Computed values

η-Nb3Cr3C; PBE; unit-cell edge length a 11.56 Å
HgV2O4 (I41/a, #88); PBE+U; unit-cell edge length a 6.367 Å; lattice parameter c 8.810 Å
Fe2Co2Ni (R3m); PBEsol; unit-cell edge length a 2.466 Å; lattice parameter c 30.54 Å; mass per unit volume 8.928 g/cm3; mean nearest-neighbour (NN) spacing 2.447 Å
CsKO (F-43m, #216), (111) biaxial strain, ε = +1.6%; LDA; unit-cell edge length a 6.603 Å; mass per unit volume 4.343 g/cm3; mean nearest-neighbour (NN) spacing 2.763 Å; shortest bond length from O to its first coordination sphere 2.735 Å; longest O–X distance (X = first-shell neighbor) 2.900 Å; strain perpendicular to the (111) plane -2.841 %
MgSn7O8 (I4mm, #107); PBE+D3(BJ); unit-cell edge length a 3.856 Å; lattice parameter c 37.52 Å; mass per unit volume 5.855 g/cm3; mean nearest-neighbour (NN) spacing 2.188 Å; shortest bond length from Mg to its first coordination sphere 1.984 Å; longest Mg–X distance (X = first-shell neighbor) 1.984 Å
Co3NiCu3Zn (P-6m2, #187); PBEsol; unit-cell edge length a 4.974 Å; lattice parameter c 4.141 Å; mass per unit volume 9.198 g/cm3; mean nearest-neighbour (NN) spacing 2.464 Å; shortest bond length from Cu to its first coordination sphere 2.454 Å; longest Cu–X distance (X = first-shell neighbor) 2.531 Å
Fe2Pt3Ni3 (Pmmm, #47); PBEsol; unit-cell edge length a 3.731 Å; lattice constant b 3.744 Å; lattice parameter c 7.215 Å; mass per unit volume 14.38 g/cm3; mean nearest-neighbour (NN) spacing 2.577 Å
Ba2ScCoO5 (Imma, #74); PBE+U; unit-cell edge length a 5.944 Å; lattice constant b 15.60 Å; lattice parameter c 6.018 Å
PrNiGa (Pnma); PBE; unit-cell edge length a 7.387 Å; lattice constant b 4.566 Å; lattice parameter c 6.950 Å
NaLiS2 (P63/mmc); PBEsol; unit-cell edge length a 4.133 Å; lattice parameter c 10.32 Å; mass per unit volume 2.045 g/cm3; mean nearest-neighbour (NN) spacing 2.423 Å; shortest bond length from Li to its first coordination sphere 2.612 Å; longest Li–X distance (X = first-shell neighbor) 2.612 Å
Tm2Os2FeSi10 (P4/mbm, #127); PBE; unit-cell edge length a 8.339 Å; lattice parameter c 6.712 Å
Cu2ReBr6, two-dimensional crystal; PBE; unit-cell edge length a 6.769 Å; mean nearest-neighbour (NN) spacing 2.395 Å; thickness between the outermost atoms 3.008 Å
GaAl2PAs2 (P3m1, #156), (0001) biaxial strain, ε = -3.6%; PBEsol; unit-cell edge length a 3.818 Å; lattice parameter c 9.899 Å; mass per unit volume 4.045 g/cm3; mean nearest-neighbour (NN) spacing 2.370 Å; shortest bond length from P to its first coordination sphere 2.348 Å; longest P–X distance (X = first-shell neighbor) 2.352 Å
Mo2SeTe3 (Pm), -1% biaxial strain in the (001) plane; r2SCAN+D3(BJ); unit-cell edge length a 6.181 Å; lattice constant b 3.402 Å; lattice parameter c 13.84 Å; mass per unit volume 7.462 g/cm3; mean nearest-neighbour (NN) spacing 2.665 Å; shortest bond length from Mo to its first coordination sphere 2.511 Å
Zr4C3N (Pm-3m); PBEsol; unit-cell edge length a 4.643 Å; mass per unit volume 6.883 g/cm3; mean nearest-neighbour (NN) spacing 2.322 Å
MnFePd3Ni3 (Amm2, #38); PBEsol; unit-cell edge length a 3.682 Å; lattice constant b 7.446 Å; lattice parameter c 7.314 Å; mass per unit volume 10.04 g/cm3; mean nearest-neighbour (NN) spacing 2.549 Å; shortest bond length from Ni to its first coordination sphere 2.541 Å
ordered Ta0.75Nb0.25Co2 (R3m, #160), spin-unpolarized; PBEsol; unit-cell edge length a 4.693 Å; lattice parameter c 22.98 Å; mass per unit volume 12.58 g/cm3; mean nearest-neighbour (NN) spacing 2.473 Å
Mg2Cd4S3Se3 (P3m1), at 6 GPa; r2SCAN; unit-cell edge length a 4.081 Å; lattice parameter c 19.97 Å; mass per unit volume 4.792 g/cm3; mean nearest-neighbour (NN) spacing 2.471 Å; shortest bond length from S to its first coordination sphere 2.372 Å; longest S–X distance (X = first-shell neighbor) 2.488 Å
HfZr2WC4 (Cm), +1% uniaxial strain along [001]; PBEsol; unit-cell edge length a 10.68 Å; lattice constant b 3.212 Å; lattice parameter c 5.629 Å; mass per unit volume 10.36 g/cm3; mean nearest-neighbour (NN) spacing 2.243 Å; shortest bond length from C to its first coordination sphere 2.213 Å
Nb2AsP (Imm2), +1.5% uniaxial strain along [010]; PBEsol; unit-cell edge length a 3.337 Å; lattice constant b 3.454 Å; lattice parameter c 11.38 Å; mass per unit volume 7.383 g/cm3; mean nearest-neighbour (NN) spacing 2.543 Å; shortest bond length from Nb to its first coordination sphere 2.512 Å
β-Mo2N, (001) biaxial strain, ε = +2.4%; PBEsol; unit-cell edge length a 4.317 Å; lattice parameter c 7.763 Å; mass per unit volume 9.453 g/cm3; mean nearest-neighbour (NN) spacing 2.053 Å; shortest bond length from Mo to its first coordination sphere 2.053 Å; longest Mo–X distance (X = first-shell neighbor) 2.161 Å; vs expt.: unstrained Mo2N (β, tetragonal, I41/amd): a = 4.204 Å, density 9.3 g/cm³
SrAg4PSb (R3m); PBEsol; unit-cell edge length a 4.549 Å; lattice parameter c 24.39 Å; mass per unit volume 7.656 g/cm3; mean nearest-neighbour (NN) spacing 2.736 Å; shortest bond length from Sr to its first coordination sphere 3.170 Å; longest Sr–X distance (X = first-shell neighbor) 3.807 Å
orthorhombic PtSi (Pnma, #62), under uniaxial strain of +1% in the [100] direction; PBE; unit-cell edge length a 5.717 Å; lattice constant b 3.608 Å; lattice parameter c 5.986 Å; mass per unit volume 12.01 g/cm3; mean nearest-neighbour (NN) spacing 2.443 Å; shortest bond length from Si to its first coordination sphere 2.443 Å; vs expt.: PtSi (oP8, Pnma): a = 5.93 Å (on the paper's own axes); unstrained PtSi (MnP type, Pnma): density 12.394 g/cm³ (X-ray density)
In4TeSeS2 (P3m1, #156); PBE+D3(BJ); unit-cell edge length a 4.030 Å; lattice parameter c 16.66 Å; mass per unit volume 5.171 g/cm3; mean nearest-neighbour (NN) spacing 2.650 Å
WSeTe (P-3m1, #164), (0001) biaxial strain, ε = -1%; r2SCAN+D3(BJ); unit-cell edge length a 3.380 Å; lattice parameter c 13.68 Å; mass per unit volume 9.576 g/cm3; mean nearest-neighbour (NN) spacing 2.594 Å; shortest bond length from Te to its first coordination sphere 2.704 Å; longest Te–X distance (X = first-shell neighbor) 2.704 Å
NiTa2O6 (P-1), -2% biaxial strain in the (001) plane; PBEsol; unit-cell edge length a 4.880 Å; lattice constant b 7.234 Å; lattice parameter c 9.312 Å; mass per unit volume 8.030 g/cm3; mean nearest-neighbour (NN) spacing 1.844 Å; shortest bond length from Ta to its first coordination sphere 1.770 Å
Mo4S6TeSe, sheet; PBEsol; unit-cell edge length a 6.388 Å; lattice constant b 11.04 Å; mean nearest-neighbour (NN) spacing 2.425 Å; thickness between the outermost atoms 3.490 Å; shortest bond length from S to its first coordination sphere 2.384 Å; longest S–X distance (X = first-shell neighbor) 2.404 Å
Sc3NiO6 (Cmc21, #36); PBE+U; unit-cell edge length a 8.340 Å; lattice constant b 10.47 Å; lattice parameter c 5.155 Å
Sr2PbO4-type Cd2SnO4; PBEsol; unit-cell edge length a 5.589 Å; lattice constant b 9.953 Å; lattice parameter c 3.207 Å; mass per unit volume 7.586 g/cm3; mean nearest-neighbour (NN) spacing 2.136 Å; vs expt.: a = 5.546, b = 9.888, c = 3.193 Å (diffraction, on the paper's own axes)
CSi7 (Amm2), -0.5% uniaxial strain along [010]; PBEsol; unit-cell edge length a 3.636 Å; lattice constant b 7.328 Å; lattice parameter c 10.39 Å; mass per unit volume 2.502 g/cm3; mean nearest-neighbour (NN) spacing 2.138 Å; shortest bond length from C to its first coordination sphere 1.984 Å
C54 TiSi2 (Fddd); PBEsol; unit-cell edge length a 4.768 Å; lattice constant b 8.192 Å; lattice parameter c 8.508 Å; mass per unit volume 4.159 g/cm3; mean nearest-neighbour (NN) spacing 2.526 Å; shortest bond length from Ti to its first coordination sphere 2.539 Å; vs expt.: a = 4.8, b = 8.268, c = 8.552 Å (diffraction, on the paper's own axes), density 4.04 g/cm³ (C54)
gray selenium (Se), under uniaxial strain of -1.5% in the [11-20] direction; PBE+D3(BJ); unit-cell edge length a 4.059 Å; lattice parameter c 5.149 Å; mass per unit volume 5.409 g/cm3; mean nearest-neighbour (NN) spacing 2.446 Å; shortest bond length from Se to its first coordination sphere 2.444 Å; longest Se–X distance (X = first-shell neighbor) 2.449 Å; vs expt.: unstrained Se (P3121): density 4.82 g/cm³ (298 K); unstrained Se (gray, hexagonal, P3121): a = 4.364, c = 4.959 Å